N2Se2SCl (Pbca): calculated and measured properties

Volume
- expt.: 21.30 Å³/atom (120 K, diffraction)
- calculated, HSE06+D3: 20.4 Å³/atom